Computed values

Tl$_{2}$LaSb$_{4}$O$_{12}$Cl in R-3, No. 148 by r2SCAN+rVV10 => mean atomic volume 16 Å3/atom
Ho2Si2O7 in P21/c by r2SCAN meta-GGA => mean atomic volume 11 Å3/atom; vs expt.: Ho2Si2O7 (P-1): volume = 11.91 Å³/atom (diffraction)
Ru(N$_{2}$)$_{2}$(CN)$_{2}$ in Fmm2, No. 42 by r2SCAN meta-GGA => mean atomic volume 17 Å3/atom
MnCo3Si6 in P-3m1 by r2SCAN meta-GGA => mean atomic volume 12 Å3/atom
kesterite copper zinc germanium sulfide in I4̄ by r2SCAN meta-GGA => mean atomic volume 19 Å3/atom
Rb3Rh2I9 in R-3c by vdW-DF-cx => mean atomic volume 38 Å3/atom
Mo$_{7}$N$_{13}$ in P-3m1, No. 164 by r2SCAN+rVV10 => mean atomic volume 9 Å3/atom
Hf7Ti2Hg6 in P-3c1 by r2SCAN meta-GGA => mean atomic volume 21 Å3/atom